Computed values

We ran PBEsol+DMFT on TiZr3 (space group Pm-3m) and found that its maximum long-time d-shell magnetic moment in the paramagnetic phase is 0.280 μ_B, its maximum instantaneous local moment of a d shell is 1.656 μ_B and its quasiparticle mass enhancement is 1.093.
We ran PBEsol on Sm3YO4Br4 (space group I4mm, no. 107) and found that its magnetic moment is 1.25 Bohr magnetons per atom.
When pyrite-type SiN2 (+2% uniaxial deformation along [111]) is calculated with r2SCAN, the E(ε) − E(0) is 7.848 meV atom⁻¹ and the σ_uniaxial (tensile > 0) is 17.07 GPa.
We ran PBEsol on TiCd2 (space group P6/mmm) and found that its vL (polycrystal) is 4.448 km s⁻¹, its isotropic aggregate VS is 2.427 km s⁻¹ and its elastic Debye temperature θD is 302.6 K.
We ran PBEsol on In2Al3N3P2 (space group R3m) and found that its calculated bandgap energy is 0.00 eV.
When In3Ga3As4P2 (space group P3m1, no. 156) is calculated with PET-MAD-S 1.6 (machine-learned potential), the V/N is 24.7 Å³ per atom.
When YIn2SbTe6 (space group Pm, no. 6) is calculated with r²SCAN+rVV10, the lowest zone-centre optic mode frequency (negative when imaginary) is 24.23 cm-1.
When Hf2PtSe3Te3 (space group Cm, no. 8) (-2% uniaxial deformation along [010]) is calculated with HSE06+D3(BJ), the calculated smallest valence-to-conduction band gap at the same k-point is 0.766 eV.
When Ti3Cu4 (space group I4/mmm) (+2% biaxial strain in the (001) plane, other dimensions held) is calculated with HSE06, the magnetic moment is 0.08 Bohr magnetons per atom.
We ran PET-OMat-S (machine-learned potential) on Cu2GeS3 (copper germanium sulfide) (space group Cmc2_1, no. 36) and found that its V/N is 18.8 Å³ per atom.
When Hf2N (space group I41/amd) is calculated with TM, the V/N is 15.3 Å³ per atom.
When W2MoAl (space group Ama2) is calculated with PBEsol (remark: without LO-TO splitting), the top zone-centre optical mode is 355 cm-1.
When Cu3InAl2 (space group P4/mmm, no. 123) is calculated with HSE06, the calculated bandgap energy is 0.00 eV.
When K2TiCl2I4 (space group C2/m, no. 12) is calculated with HSE06 (remark: without LO-TO splitting), the top zone-centre optical mode is 364 cm-1.
We ran PET-OMAD-S (machine-learned potential) on LaY2NC2 (space group P-3m1, no. 164) (-2% (0001) biaxial strain) and found that its V/N is 16.1 Å³ per atom.
We ran PBEsol on AgCuAl4 (space group P4/mmm, no. 123) and found that its N(E) within ~0.2 eV of EF is 0.261 states/eV per atom.
When CdZn3Se3Te (space group Cm, no. 8) (-1.5% uniaxial deformation along [001]) is calculated with r2SCAN, the V/N is 25.5 Å³ per atom.
When Ta2VMo3 (space group P4/mmm, no. 123) is calculated with PBEsol, the resistivity–mean free path product in the basal plane is 6.431 10⁻¹⁶ Ω m², the ρλ product along [001] is 7.435 10⁻¹⁶ Ω m², the isotropic Poisson ratio (VRH) is 0.358, the vL (polycrystal) is 5.276 km s⁻¹, the isotropic aggregate VS is 2.481 km s⁻¹ and the elastic Debye temperature θD is 332.9 K.
We ran WC on Li2LaBiTe4 (space group P2/m, no. 10) and found that its calculated smallest valence-to-conduction band gap at the same k-point is 1.350 eV.
Measurements on unstrained Mo0.6Ta0.4 (alloy, Im-3m) find a resistivity of 21.2 μΩ cm (273 K, dc four-probe). We ran r2SCAN on Ta2Mo3 (space group I4/mmm) (on the lattice of W2Mo3) and found that its lowest zone-centre optic mode frequency (negative when imaginary) is 96.94 cm-1, its basal-plane ρe-ph at 300 K is 4.564 μΩ·cm, its phonon resistivity ρph parallel to c at T = 300 K is 5.631 μΩ·cm, its electron-phonon coupling constant λ is 0.300 and its electronic mean free path ℓ at 300 K is 17.60 nm.
When Ga2Te5 (I4/m) is measured, the smallest direct gap is 1.36 eV (film, optical absorption corrected for scattering). When Ga2Te5 (space group I4/m) (+2.4% biaxial strain in the (001) plane, other dimensions held) is calculated with MGGAC, the calculated bandgap energy is 1.87 eV.
We ran GFN1-xTB (tight binding) on In5AlP4As2 (space group P3m1, no. 156) (+2.4% (0001) biaxial strain) and found that its E(ε) − E(0) is 10.43 meV atom⁻¹ and its average in-plane stress (σxx + σyy)/2 (tensile > 0) is 2.623 GPa.
We ran LDA on BiSAt (space group P2_1/m, no. 11) and found that its hole eff. mass (directional harmonic avg.) is 0.800 mₑ, its Voigt–Reuss–Hill shear modulus is 7.54 GPa, its VRH Young's modulus is 19.98 GPa, its isotropic Poisson ratio (VRH) is 0.325 and its vL (polycrystal) is 2.000 km s⁻¹.
We ran vdW-DF3-opt1 on Zr2Nb4C3 (space group P-3m1, no. 164) and found that its V/N is 14.7 Å³ per atom.